| compound | space group | system | measured | theory | remark | result |
|---|---|---|---|---|---|---|
| AgPtAu$_{6}$ | I4/mmm | (110) in-plane biaxial strain of +2.25%, no out-of-plane cell relaxation | - | GGA-PBEsol | - | mean in-plane stress, positive in tension 7.177 GPa |
| K$_{2}$Ge$_{2}$H$_{4}$ICl | Pm | - | - | SevenNet-l3i5+D3(BJ) (machine-learned potential) | doubtful: it relaxed to a cell whose proportions differ from the given one's by over 8% | volume 22.8 Å³/atom |
| ordered CdTe$_{0.75}$Se$_{0.25}$ | P-43m | +1.6% biaxial strain parallel to (001) | - | r²SCAN | - | density 5.580 g/cm³; mean distance to the nearest neighbour 2.755 Å; shortest distance from Se to its first shell of neighbours 2.705 Å; longest distance from Se to its first shell of neighbours 2.705 Å; strain normal to the (001) plane -2.236 % |
| ordered YP$_{0.8}$Sb$_{0.2}$ | R-3m | - | - | PET-OMAD-S (machine-learned potential) | without LO-TO splitting | highest zone-center phonon frequency 309 cm-1 |
| CoNi$_{4}$Au$_{3}$ | Cmmm | - | - | EAM (force field) | - | bulk modulus 141 GPa |
| Sc$_{3}$Ag$_{2}$Cu | P-3m1 | - | - | GGA-PBEsol | without LO-TO splitting | highest zone-center phonon frequency 222 cm-1 |
| Lu$_{2}$Co$_{3}$NiSi$_{4}$ | Ibam | 25% unlike-species pairs, Ibam ordering | - | HISS | - | computed band gap 0.00 eV |
| BaMg$_{2}$AsBi | Cm | 61% unlike-species pairs, Cm ordering | - | PET-OMat-S (machine-learned potential) | - | transverse speed of sound in a polycrystal 2.145 km/s; elastic Debye temperature 224.5 K |
| Sc3VRu4 | R-3m | - | - | GGA-PBEsol | - | volume 15.1 Å³/atom |
| Ta$_{2}$B | I4/mcm | +1.5% biaxial strain parallel to (001) | unstrained Ta2B (I4/mcm): volume 13.56 Å³/atom (diffraction) | r²SCAN | - | volume 13.9 Å³/atom |
| Zn$_{3}$CuSe$_{4}$ | P-43m | - | - | DFT-LDA | - | volume 20.9 Å³/atom |
| NbNi3Si2 | C2/m | - | - | GGA-PBEsol | - | computed band gap 0.00 eV |